{"compound": "hexagonal PbZnHf4C2", "space_group": "P-6m2", "method": "PBEsol", "electronic density of states near the Fermi level (within about 0.2 eV) [states/eV per atom]": 0.396}
{"compound": "monoclinic Ga5InSe4S2", "space_group": "Cm", "system": "+1.2% biaxial strain in the (100) plane", "method": "MACE-MPA-0+D3(BJ) (machine-learned potential)", "volume [A^3/atom]": 24.9}
{"compound": "ordered W0.5Mo0.5O3", "system": "two-dimensional (2D) nanosheet, +1.2% uniaxial strain along a shortest lattice vector", "method": "PBE", "remark": "doubtful", "E_vac − E_CBM [eV]": 6.95}
{"compound": "rutile MgF2", "space_group": "P42/mnm", "system": "-3.6% biaxial strain in the (001) plane", "method": "PBE+D3", "volume [A^3/atom]": 10.9, "measured": "unstrained MgF2 (P42/mnm): volume 10.73 Å³/atom (diffraction)"}
{"compound": "Ni3HgC", "space_group": "Pm-3m", "method": "MACE-MPA-0 (machine-learned potential)", "formation energy [eV/atom]": 0.13}
{"compound": "h-BN-type magnesium monoxide", "method": "AM05", "computed band gap [eV]": 3.20, "measured": "MgO (rock-salt, Fm-3m): band gap 8.0 eV (approximate value)"}
{"compound": "WTiAl10", "space_group": "P312", "method": "PBEsol", "a-axis length [Å]": 4.903, "c lattice constant [Å]": 8.958, "crystallographic density D_x [g/cm^3]": 4.466, "avg. NN distance r_NN [Å]": 2.759, "smallest first-neighbour distance of aluminum [Å]": 2.745, "longest center-to-vertex distance in the Al coordination polyhedron [Å]": 2.861}
{"compound": "cubic ordered InSb0.75As0.25", "space_group": "P-43m", "method": "PBE", "formation energy [eV/atom]": -0.14}